First-principles data

When CsH (Fm-3m) is measured, the volume is 32.40 Å³/atom (diffraction). r2SCAN+rVV10 predicts that CsH (Fd-3m) has a mean atomic volume of 30.6 Å^3/atom.
r2SCAN+U+rVV10 predicts that RbCrBrCl2 (Ibam) has a mean atomic volume of 25.9 Å^3/atom.
r2SCAN+D4 predicts that C3O3N3Cl3 (Pbcn) has a mean atomic volume of 15.8 Å^3/atom.
PBE gives Cs5GdO4 (I-4) a mean atomic volume of 36.1 Å^3/atom.
r2SCAN+U predicts that Li2Mn3F12 (P312) has a mean atomic volume of 10.7 Å^3/atom.
r2SCAN+D4 gives (SeCl3)(SO3Cl) (R-3) a mean atomic volume of 21.8 Å^3/atom.
r2SCAN predicts that LaPdPb (P-62m) has a mean atomic volume of 25.0 Å^3/atom.
r2SCAN predicts that WMnSb (F-43m) has a mean atomic volume of 16.9 Å^3/atom.
PBE predicts that γ-CsSnBr3 has a mean atomic volume of 40.4 Å^3/atom.
r2SCAN+U predicts that Bi2AlCrO6 (R3) has a mean atomic volume of 11.6 Å^3/atom.
r2SCAN gives V2CP MAX phase a mean atomic volume of 11.0 Å^3/atom.
r2SCAN predicts that AuPH (R-3m) has a mean atomic volume of 24.8 Å^3/atom.
r2SCAN+rVV10 gives WSeS (P-3m1) a mean atomic volume of 19.4 Å^3/atom.
r2SCAN+U gives AgNiCl3 (R3c) a mean atomic volume of 20.1 Å^3/atom.
r2SCAN gives BeReN2 (P63mc) a mean atomic volume of 8.7 Å^3/atom.
r2SCAN predicts that TlAsO3 (R-3) has a mean atomic volume of 16.8 Å^3/atom.
PBEsol gives La2CrReN6 (Fm-3m) a mean atomic volume of 11.5 Å^3/atom.
r2SCAN+D4 predicts that GeSiH6Br2 (Pmc21) has a mean atomic volume of 17.6 Å^3/atom.
r2SCAN gives Fe2IrTcO8 (Cmm2) a mean atomic volume of 10.4 Å^3/atom.
r2SCAN predicts that CaNiIr4 (P-6m2) has a mean atomic volume of 16.6 Å^3/atom.
r2SCAN+rVV10 gives BaPbP2S6 (Pc) a mean atomic volume of 24.5 Å^3/atom.
PBE gives RbICl (I4/mmm) a mean atomic volume of 56.0 Å^3/atom.
r2SCAN+U gives Cs2KMnO4 (Pmn21) a mean atomic volume of 21.1 Å^3/atom.
r2SCAN+D3 predicts that MgF2·5H2O (P-1) has a mean atomic volume of 8.2 Å^3/atom.
r2SCAN predicts that Ni3Pt3Ge2Si (P-62m) (spin-restricted) has a mean atomic volume of 13.2 Å^3/atom.
Experimentally, KSnAs (P63mc) has a volume of 31.13 Å³/atom (diffraction). r2SCAN+rVV10 predicts that KSnAs (Pnma) has a mean atomic volume of 31.0 Å^3/atom.
r2SCAN gives PbCuO2 (Imma) a mean atomic volume of 14.2 Å^3/atom.
As measured, K2S2O7 (C2/c) has a volume of 14.95 Å³/atom (diffraction). HSE06 gives K2S2O7 (P1) a mean atomic volume of 17.2 Å^3/atom.
HSEsol predicts that CsAg2As (I41/amd) has a mean atomic volume of 34.2 Å^3/atom.
Experiment gives CoF3 (R-3c) a volume of 12.09 Å³/atom (diffraction). r2SCAN+U gives CoF3 (Pbam) a mean atomic volume of 13.3 Å^3/atom.
r2SCAN gives KLi6WO6 (R-3m) a mean atomic volume of 9.8 Å^3/atom.
PBE predicts that Cs2TiSe3 (C2/m) has a mean atomic volume of 40.9 Å^3/atom.